Computed values

Compound  Space group  System  experiment  Method  Remark  Atomic volume [A^3/atom]
CrNbS₄  P6̄m2  -2.4% equibiaxial strain in (0001)  -  rVV10  doubtful  17.7
rhombohedral LaAlO3  R-3c  +2% biaxial strain in the (11-20) plane  unstrained LaAlO3 (R-3c): volume = 10.85 Å³/atom (diffraction)  PET-OMat-S (machine-learned potential)  -  11.4